CrO₆W (P2₁/m, No. 11), under biaxial strain of +3% in the (001) plane
functional: rev-vdW-DF2
a-axis lattice constant: 4.013 Å
b-axis length: 3.729 Å
c: 13.30 Å
theoretical density: 5.539 g/cm³
average nearest-neighbor distance ⟨dNN⟩: 1.735 Å
distance from oxygen to the closest atom in its first coordination shell: 1.586 Å

CuO₂Sn, 2D sheet, ε_biax = +0.75% in plane
functional: DFT (PBEsol)
average nearest-neighbor distance ⟨dNN⟩: 2.009 Å
vertical distance between the top and bottom atoms: 1.505 Å
distance from copper to the closest atom in its first coordination shell: 1.933 Å
longest Cu bond length in the first coordination shell: 1.933 Å

Fe2P-type barium dichloride
functional: PET-OMAD-S (machine-learned potential)
atomic volume: 28.2 Å^3/atom
measured: BaCl2 (Fm-3m): volume 32.95 Å³/atom (diffraction)

O₄TiV (I4̄m2, No. 119), uniaxial strain ε = +2.4% along [001]
functional: PET-OMat-S (machine-learned potential)
atomic volume: 11.7 Å^3/atom

BrISn, 2D sheet
functional: DFT (PBE)
remark: without LO-TO splitting
highest phonon wavenumber at q = 0 (without LO–TO splitting): 149 cm^-1

Ag₃Zn (Pm3̄m, No. 221), cell parameters taken from Hg₃Zn
functional: DFT (PBE)
calculated band gap: 0.00 eV

fcc niobium dihydride
functional: DFT (PBEsol)
lowest zone-center optical phonon frequency (negative if imaginary): 1127 cm^-1

Mg4VN4 (P-43m), +2.4% biaxial strain in the (001) plane
functional: MACE-MPA-0 (machine-learned potential)
energy difference ΔE with respect to the unstrained lattice: 11.84 meV/atom
mean in-plane normal stress in the tension-positive convention: 6.223 GPa

Al₆As₅P (Pm, No. 6), under biaxial strain of -3% in the (001) plane
functional: HSE06@PBE
calculated Eg^dir: 1.791 eV

Hf₂MoN₄Zr (P3m1, No. 156), uniaxial strain ε = +1.6% along [112̄0]
functional: DFT (PBEsol)
density of states within about 0.2 eV of the Fermi energy: 0.383 states/eV per atom
energy difference ΔE with respect to the unstrained lattice: 2.837 meV/atom
stress along the uniaxial loading direction (positive for tension): 5.532 GPa

C₄MoTa₂W (Amm2, No. 38)
functional: DFT (PBEsol)
lowest zone-center optical phonon frequency (negative if imaginary): 131.8 cm^-1

BST 50/50 (BaSrTi₂O₆) (P4mm, No. 99), under biaxial strain of -1.5% in the (001) plane
functional: DFT (PBEsol)
remark: without LO-TO splitting
highest phonon wavenumber at q = 0 (without LO–TO splitting): 760 cm^-1

Ba2ZrPbO6 (Fm-3m)
functional: DFT (PBE)
atomic volume: 15.7 Å^3/atom

InSbNi2O6 (R3)
functional: DFT (r2SCAN)
maximum site-projected spin moment: 1.600 Bohr magnetons
measured: ordered moment 1.89 μB (trigonal corundum-related Ni3TeO6 type, for Ni, 1.7 K, neutron powder diffraction)

VZn₃ (Pm3̄m, No. 221), under biaxial strain of -1.5% in the (001) plane
functional: DFT (LDA)
calculated band gap: 0.00 eV

vanadium mononitride (VN) (P6₃/mmc, No. 194), under biaxial strain of -1% in the (0001) plane
functional: DFT (PBE)
density of states within about 0.2 eV of the Fermi energy: 0.359 states/eV per atom
average band velocity magnitude at EF: 2.677 10⁵ m/s
energy difference ΔE with respect to the unstrained lattice: 3.563 meV/atom
mean in-plane normal stress in the tension-positive convention: -7.412 GPa

In₆O₁₂W (R3̄, No. 148), uniaxial strain ε = +2% along [112̄0]
functional: HSE06@PBE
calculated band gap: 3.52 eV

Cu₅W (P6₃22, No. 182), pressurized to 6 GPa
functional: EAM (force field)
atomic volume: 11.9 Å^3/atom

AlGaSe₃ (Cm, No. 8)
functional: PBE+D3(BJ)
reciprocal of the direction-averaged inverse hole effective mass: 0.759 m_0

ordered In₁.₅Ga₀.₅O₃ (R32, No. 155), ordered R32 structure with 50% unlike-atom pairs
functional: HSE06@PBE
calculated band gap: 2.57 eV

Fe₂Pd₃Pt₃ (P4mm, No. 99)
functional: MACE-MPA-0 (machine-learned potential)
incompressibility: 206 GPa

TaW2CN2 (P3m1)
functional: LAK
formation energy per atom: -0.41 eV per atom

AlBaHSi (P3m1, No. 156), under biaxial strain of -0.5% in the (0001) plane
functional: DFT (PBE)
calculated Eg^dir: 1.204 eV

BiFe₂O₆Ru (R3, No. 146)
functional: DFT (PBEsol)
remark: doubtful
net magnetic moment μ: 0.10 μB per atom

NbRu (P4/mmm, No. 123)
functional: DFT (PBEsol)
remark: doubtful: the average over energy may be far from the value at the Fermi level itself, and can even change the other way
density of states within about 0.2 eV of the Fermi energy: 1.159 states/eV per atom

Hf₂KO₆Sc (I4̄2m, No. 121)
functional: DFT (PBEsol)
remark: doubtful
me*: 4.73 m_0

Mg₆S₄SeTe (P3m1, No. 156)
functional: SevenNet-0 (machine-learned potential)
incompressibility: 46 GPa

BiTe (Fm-3m)
functional: DFT (LDA)
density of states within about 0.2 eV of the Fermi energy: 0.734 states/eV per atom
average band velocity magnitude at EF: 12.83 10⁵ m/s

CoIr₂Sn₇ (I4/mmm, No. 139)
functional: DFT (PBE)
net magnetic moment μ: 0.00 μB per atom

O₆RuSr₂Ti (I4/m, No. 87)
functional: DFT (PBE)
density of states within about 0.2 eV of the Fermi energy: 0.236 states/eV per atom
spin polarization ratio near the Fermi energy: -87.91 %
maximum site-projected spin moment: 1.069 Bohr magnetons

NiSi (Cmmm)
functional: MS2
remark: doubtful: it includes the strain energy of another functional's geometry
formation energy per atom: -0.20 eV per atom
measured: NiSi (Pnma): formation enthalpy -89.9 kJ/mol (298 K)

breithauptite (nickel monoantimonide)
functional: MACE-MPA-0 (machine-learned potential)
atomic volume: 17.7 Å^3/atom
measured: volume 17.28 Å³/atom (diffraction)